| Crystal | Space group | Case | Theory | Remark | Result | measured |
|---|---|---|---|---|---|---|
| TaSiC₂ | P3m1 | B substituting for Si, 11.1% B doping | optB88-vdW | - | density of electronic states g(E) within roughly 0.4 eV on either side of the Fermi level 0.414 states/eV per atom | - |
| Li₃InGa | R3m | neutral Li antisite on the In site, supercell size: 35 atoms, reference: pure elements | vdW-DF-C09 | doubtful: it includes the strain energy of another functional's geometry | formation energy E_f 0.6 eV | - |
| Ge6SiC | P3m1 | In substituting for Ge (site 3 of 6), 1 in 24 | rev-vdW-DF2 | doubtful: it includes the strain energy of another functional's geometry | substitution energy E_sub 0.9 eV | - |
| Sb2Se3 | - | neutral Se vacancy (site 2 of 3) in a sheet, 30-atom cell | HSE06@PBE | - | theoretical max. energy gap near EF 0.990 eV; theoretical energy gap between occupied and unoccupied states 0.990 eV | - |
| MoN | P6₃/mmc | Bi substituting for Mo (site 1 of 2), 1 of 16 replaced | LDA | - | lattice parameter a 2.855 Å; c-axis length 11.35 Å; average bond length at the dopant site (6 nearest neighbors) 2.356 Å; per-atom volume change ΔV/V0 3.757 % | - |
| stishovite (SiO₂) | - | (110) facet, 8.9 Å thin film | PBE+D3 | - | electron affinity χ 4.0 eV | SiO2 (amorphous): electron affinity = 0.9 eV (298 K) |
| PtS₂ | - | neutral Pt vacancy in a sheet, cell size N_atoms = 36 | HSE | - | theoretical max. energy gap near EF 1.076 eV; theoretical energy gap between occupied and unoccupied states 0.471 eV; total magnetic moment per cell 4 Bohr magnetons; largest local spin magnetic moment μ_spin 0.377 Bohr magnetons | - |
| Ga₅AlN₄P₂ | P3m1 | O substituting for N (site 4 of 4), 25% O doping | r²SCAN | - | density of electronic states g(E) within roughly 0.4 eV on either side of the Fermi level 0.111 states/eV per atom | - |
| 4H-SnS₂ | P6₃mc | - | HSE | - | theoretical max. energy gap near EF 1.955 eV; theoretical energy gap between occupied and unoccupied states 1.955 eV | band gap = 2.22 eV (4-layer polytype, optical absorption) |
| Ba₃Zn₂As₄ | C2/m | (010) facet, 9.0 Å thin film | GGA-PBE | - | E_vac − E_VBM 3.0 eV | - |
| Li₄SiO₄ | P1̄ | F substituting for O (site 2 of 4), 1 of 16 replaced | SevenNet-l3i5 (machine-learned potential) | - | substitution energy E_sub 1.0 eV | - |
| Co | - | (111) slab, ~10 Å thick, outermost Co replaced by Fe | vdW-DF | - | total DOS at the Fermi energy 1.550 states/eV per atom; spin polarization near the Fermi level -68.14 %; largest local spin magnetic moment μ_spin 2.400 Bohr magnetons | - |